Computed values

Within LDA, cubic Hf2RuRh (Fm-3m) is found to have a volume of 16 Å³ per atom.
RbGaSbH (P3m1) was studied in LDA, where its volume equals 24 Å³ per atom.
trigonal zinc silicon nitride (ZnSiN2) (P3m1) (+1.5% uniaxial strain parallel to [11-20]) was studied in MACE-MPA-0 (machine-learned potential), where its volume equals 11 Å³ per atom.
Within r2SCAN+SOC, tetragonal Zr2N2S (I4/mmm) is found to have a volume of 21 Å³ per atom. Experiment gives Zr2N2S (P-3m1) a volume of 14.43 Å³/atom (diffraction).
monoclinic OsInO4 (P21/c) was studied in optPBE-vdW (remark: doubtful), where its volume equals 12 Å³ per atom.
Within PET-OMat-S+D3(BJ) (machine-learned potential), tetragonal ordered Mg0.5Cd0.5GeP2 (I-4) is found to have a volume of 22 Å³ per atom.
Cu3VS4 (P-43m) was studied in PBEsol, where its volume equals 17 Å³ per atom. As measured, Cu3VS4 (P-43m) has a volume of 19.59 Å³/atom (diffraction).
Within SevenNet-l3i5 (machine-learned potential), tetragonal BaCoCuP2 (I-4m2) is found to have a volume of 19 Å³ per atom.
cubic MgZrIrIn (F-43m) ((001)-plane biaxial strain: +1.5%) was studied in PET-OMat-S (machine-learned potential), where its volume equals 18 Å³ per atom.
LuSbI6 (C2) was studied in HSE06+D3, where its volume equals 44 Å³ per atom.
ScCo3B2 (P6/mmm) was studied in SevenNet-0 (machine-learned potential), where its volume equals 10 Å³ per atom. Experimentally, it has a volume of 10.27 Å³/atom (diffraction).
orthorhombic ordered Ga0.4In0.6As0.6Sb0.4 (Imm2) was studied in r2SCAN+D4, where its volume equals 28 Å³ per atom.
Within LDA, Bi2Sb2S2TeSe3 (Cm) is found to have a volume of 27 Å³ per atom.
Within r2SCAN, monoclinic ordered K1.5Na0.5Se2O5 (Pm) is found to have a volume of 18 Å³ per atom.
Within GAM, orthorhombic ordered YFe2Si1.5Ge0.5 (Amm2) is found to have a volume of 14 Å³ per atom.
Na3TeF (Pm-3m) (-1.6% biaxial strain in the (001) plane) was studied in HSE12+SOC, where its volume equals 20 Å³ per atom.
Within r2SCAN, rhombohedral ordered Ti0.5Hf0.5C (R-3m) is found to have a volume of 11 Å³ per atom.
CsCl-type PdLi (Pm-3m) was studied in SevenNet-0 (machine-learned potential), where its volume equals 14 Å³ per atom. As measured, it has a volume of 13.19 Å³/atom (diffraction).
monoclinic GaAl6N3As4 (C2/m) was studied in HSE06, where its volume equals 16 Å³ per atom.
hexagonal RbScO2 (P63/mmc) (at p = 1.5 GPa) was studied in PET-OMAD-S (machine-learned potential), where its volume equals 14 Å³ per atom. In the lab, RbScO2 (P63/mmc) at ambient pressure shows a volume of 14.63 Å³/atom (diffraction).
tetragonal Ag2Pd3Zn (P4/mmm) was studied in r2SCAN+rVV10, where its volume equals 15 Å³ per atom.
In3AlAsSb3 (P3m1) was studied in r2SCAN+SOC, where its volume equals 32 Å³ per atom.
Within WC, monoclinic TaMo5 (P2/m) (+1% uniaxial strain parallel to [100]) is found to have a volume of 16 Å³ per atom.
tetragonal indium monobismuthide (InBi) (P4/nmm) was studied in PBEsol (remark: doubtful: it relaxed to a cell whose proportions differ from the given one's by over 8%), where its volume equals 29 Å³ per atom. When it is measured, the volume is 29.88 Å³/atom (diffraction).